According to DFT-PBE, delafossite CuRhO2 in R-3m has an atomic volume of 12 A^3/atom. In experiments on it, the volume is 11.71 Å³/atom (diffraction).

According to DFT-PBEsol, PtAu2Cu9 in #164 has an atomic volume of 13 A^3/atom.

According to MACE-MPA-0 (machine-learned potential), hexagonal ZnTe in #186 has an atomic volume of 30 A^3/atom. Experimentally, ZnTe (P63mc) has a volume of 27.59 Å³/atom (diffraction).

At the DFT-PBEsol level, Hf2GeSi3N8 in #8 shows an atomic volume of 10 A^3/atom.